DFT results

Pt3Ni3GeSi2 (I-4m2), at 6 GPa by DFT (r2SCAN) -> lattice parameter a 3.761 Å, c 17.73 Å, density ρ 11.78 g/cm³, mean nearest-neighbor separation 2.360 Å, minimum distance from Ni to its nearest neighbors 2.331 Å, longest Ni bond length in the first coordination shell 2.824 Å
LiNbRuSi (F-43m) by DFT-PBEsol -> lattice parameter a 5.985 Å, density ρ 7.096 g/cm³, mean nearest-neighbor separation 2.591 Å
Au2AlGaO4 (R-3m) by DFT (r2SCAN) -> lattice parameter a 2.951 Å, c 36.84 Å, density ρ 9.947 g/cm³, mean nearest-neighbor separation 1.995 Å
Mo4Ir2PtAg (Pmm2), +0.75% biaxial strain in the (001) plane by DFT (r2SCAN) -> lattice parameter a 2.774 Å, lattice constant b 4.508 Å, c 9.777 Å, density ρ 14.55 g/cm³, mean nearest-neighbor separation 2.757 Å, minimum distance from Mo to its nearest neighbors 2.739 Å
MgLa2Co2 (Cmmm), -2.4% uniaxial strain along [001] by DFT-PBEsol -> lattice parameter a 3.890 Å, lattice constant b 14.71 Å, c 3.942 Å, density ρ 6.182 g/cm³, mean nearest-neighbor separation 2.707 Å, minimum distance from Mg to its nearest neighbors 3.086 Å
Hf2Pt2S3Se5 (P3m1), -1% uniaxial strain along [1-100] by HSE06+D3 -> lattice parameter a 3.633 Å, c 23.44 Å, density ρ 7.625 g/cm³, mean nearest-neighbor separation 2.508 Å, minimum distance from S to its nearest neighbors 2.404 Å, longest S bond length in the first coordination shell 2.528 Å
CO2 (Pbcn) by HSE06+D3 -> lattice parameter a 4.864 Å, lattice constant b 6.423 Å, c 5.939 Å, density ρ 1.575 g/cm³, mean nearest-neighbor separation 1.162 Å, minimum distance from C to its nearest neighbors 1.162 Å; vs measured: CO2 (cubic, Pa-3): density 1.56 g/cm³ (194 K)
Bi2WO6 (C2/m), -1% biaxial strain in the (100) plane by DFT (r2SCAN) -> lattice parameter a 16.39 Å, lattice constant b 3.780 Å, c 8.171 Å, density ρ 9.351 g/cm³, mean nearest-neighbor separation 2.050 Å, minimum distance from Bi to its nearest neighbors 2.289 Å; vs measured: unstrained Bi2WO6 (Pca21): density 9.5 g/cm³
SrGaBi2 (P4/mmm) by DFT (r2SCAN) -> lattice parameter a 4.901 Å, c 4.953 Å, density ρ 8.030 g/cm³, mean nearest-neighbor separation 3.465 Å
CoCu6Al7 (P2/m), -0.75% biaxial strain in the (001) plane by DFT (r2SCAN) -> lattice parameter a 6.516 Å, lattice constant b 2.875 Å, c 9.518 Å, density ρ 5.941 g/cm³, mean nearest-neighbor separation 2.508 Å, minimum distance from Cu to its nearest neighbors 2.522 Å
cubic perovskite SrSnO3, +3% biaxial strain in the (111) plane by hybrid DFT (HSE06) -> lattice parameter a 4.115 Å, density ρ 6.069 g/cm³, mean nearest-neighbor separation 2.219 Å, minimum distance from Sr to its nearest neighbors 2.862 Å, longest Sr bond length in the first coordination shell 2.957 Å, perpendicular strain ε⊥ along the (111) normal -1.985 %; vs measured: unstrained SrSnO3 (perovskite, Pnma): density 6.434 g/cm³ (from unit-cell volume)
Mo2TaNbAs6 (Cm) by DFT (r2SCAN) -> lattice parameter a 13.92 Å, lattice constant b 3.308 Å, c 10.03 Å, density ρ 8.229 g/cm³, mean nearest-neighbor separation 2.526 Å, lattice angle β of the conventional cell 126.9 degrees
Li2HfZr3N6 (Cm), at 4 GPa by hybrid DFT (HSE06) -> lattice parameter a 16.19 Å, lattice constant b 3.213 Å, c 5.568 Å, density ρ 6.714 g/cm³, mean nearest-neighbor separation 2.165 Å, minimum distance from N to its nearest neighbors 2.089 Å
TiNi3SiGe (P-6m2), at 4 GPa by DFT (r2SCAN) -> lattice parameter a 4.118 Å, c 4.969 Å, density ρ 7.387 g/cm³, mean nearest-neighbor separation 2.394 Å, minimum distance from Ge to its nearest neighbors 2.378 Å, longest Ge bond length in the first coordination shell 2.696 Å
Ag4SeF2 (I4/mmm) by DFT (r2SCAN) -> lattice parameter a 4.968 Å, c 11.76 Å, density ρ 6.278 g/cm³, mean nearest-neighbor separation 2.234 Å, smallest separation between any silver atom and another atom 2.053 Å
PbNbNO2 (P4/mmm), at 6 GPa by DFT (r2SCAN) -> lattice parameter a 3.988 Å, c 4.094 Å, density ρ 8.829 g/cm³, mean nearest-neighbor separation 2.170 Å, minimum distance from N to its nearest neighbors 2.047 Å, longest N bond length in the first coordination shell 2.047 Å
InAl3Sb3As (P3m1), +2% biaxial strain in the (11-20) plane by DFT (r2SCAN) -> lattice parameter a 4.386 Å, c 14.61 Å, density ρ 4.408 g/cm³, mean nearest-neighbor separation 2.643 Å, minimum distance from Sb to its nearest neighbors 2.676 Å, longest Sb bond length in the first coordination shell 2.865 Å
Hf3TiSe5Te3 (P3m1), +1.6% uniaxial strain along [1-100] by r²SCAN+D3(BJ) -> lattice parameter a 3.809 Å, c 25.54 Å, density ρ 7.109 g/cm³, mean nearest-neighbor separation 2.706 Å, minimum distance from Te to its nearest neighbors 2.807 Å, longest Te bond length in the first coordination shell 2.855 Å
Pb4Mg2Se5Te (P-3m1), +2.4% biaxial strain in the (11-20) plane by hybrid DFT (HSE06) -> lattice parameter a 4.300 Å, c 21.52 Å, density ρ 6.897 g/cm³, mean nearest-neighbor separation 2.966 Å, minimum distance from Se to its nearest neighbors 2.789 Å, longest Se bond length in the first coordination shell 3.160 Å
Ta5Ga3 (I4/mcm) by DFT (r2SCAN) -> lattice parameter a 10.21 Å, c 5.096 Å, density ρ 13.92 g/cm³, mean nearest-neighbor separation 2.667 Å, minimum distance from Ga to its nearest neighbors 2.548 Å, longest Ga bond length in the first coordination shell 2.944 Å; vs measured: a = 10.22, c = 5.112 Å (single crystal, 293 K, single-crystal X-ray diffraction)
YSc2GaN4 (P1), Cm order with 46% unlike pairs by hybrid DFT (HSE06) -> lattice parameter a 3.194 Å, lattice constant b 5.554 Å, c 5.617 Å, density ρ 5.351 g/cm³, mean nearest-neighbor separation 2.185 Å
Mo3S4 (R-3), at 3 GPa by DFT (r2SCAN) -> lattice parameter a 9.128 Å, c 10.82 Å, density ρ 5.308 g/cm³, mean nearest-neighbor separation 2.401 Å, minimum distance from S to its nearest neighbors 2.399 Å, longest S bond length in the first coordination shell 2.451 Å; vs measured: Mo3S4 (R-3) at ambient pressure: density 5.2 g/cm³ (X-ray density from lattice parameters); Mo3S4 (α, R-3) at ambient pressure: a = 9.2, c = 10.88 Å
TiHfZrTaSe8 (Cm) by r²SCAN+D3(BJ) -> lattice parameter a 13.87 Å, lattice constant b 3.634 Å, c 12.63 Å, density ρ 6.635 g/cm³, mean nearest-neighbor separation 2.593 Å, lattice angle β of the conventional cell 117.3 degrees
HfTiCSi (Pm), +3% biaxial strain in the (100) plane by DFT (r2SCAN) -> lattice parameter a 4.757 Å, lattice constant b 3.340 Å, c 7.499 Å, density ρ 7.512 g/cm³, mean nearest-neighbor separation 2.255 Å, minimum distance from Ti to its nearest neighbors 2.178 Å
SOCl2 (P2_1/c), at 4 GPa by HSE06+D3 -> lattice parameter a 8.250 Å, lattice constant b 5.463 Å, c 7.003 Å, density ρ 2.548 g/cm³, mean nearest-neighbor separation 1.738 Å, minimum distance from O to its nearest neighbors 1.431 Å
InAlPAs (P3m1), -3% uniaxial strain along [1-100] by hybrid DFT (HSE06) -> lattice parameter a 3.991 Å, c 6.765 Å, density ρ 4.319 g/cm³, mean nearest-neighbor separation 2.456 Å, minimum distance from As to its nearest neighbors 2.449 Å, longest As bond length in the first coordination shell 2.561 Å
ordered Ga0.2Al0.8As (I-4m2) by hybrid DFT (HSE06) -> lattice parameter a 4.013 Å, c 28.36 Å, density ρ 4.016 g/cm³, mean nearest-neighbor separation 2.456 Å, minimum distance from Ga to its nearest neighbors 2.460 Å, longest Ga bond length in the first coordination shell 2.460 Å
Cs3Tl2GaO6 (C2/m), +1.5% biaxial strain in the (010) plane by hybrid DFT (HSE06) -> lattice parameter a 6.007 Å, lattice constant b 10.13 Å, c 7.049 Å, density ρ 7.853 g/cm³, mean nearest-neighbor separation 2.356 Å, minimum distance from Cs to its nearest neighbors 2.970 Å
Nb2SSeTe2 (P3m1), +1% biaxial strain in the (0001) plane by r²SCAN+rVV10 -> lattice parameter a 3.583 Å, c 26.64 Å, density ρ 6.189 g/cm³, mean nearest-neighbor separation 2.633 Å, minimum distance from Se to its nearest neighbors 2.594 Å, longest Se bond length in the first coordination shell 2.595 Å
Nb2MoO8 (Cmm2), at 2.5 GPa by DFT (r2SCAN) -> lattice parameter a 3.763 Å, lattice constant b 20.54 Å, c 3.925 Å, density ρ 4.488 g/cm³, mean nearest-neighbor separation 1.841 Å, minimum distance from Mo to its nearest neighbors 1.712 Å
Ba2HfBiO6 (P-1) by DFT (r2SCAN) -> lattice parameter a 6.019 Å, lattice constant b 6.021 Å, c 6.039 Å, density ρ 8.088 g/cm³, mean nearest-neighbor separation 2.224 Å, minimum distance from O to its nearest neighbors 2.069 Å
Nb6Cr (C2/m), +3% biaxial strain in the (010) plane by DFT (r2SCAN) -> lattice parameter a 10.54 Å, lattice constant b 3.126 Å, c 7.527 Å, density ρ 8.264 g/cm³, mean nearest-neighbor separation 2.747 Å, minimum distance from Nb to its nearest neighbors 2.703 Å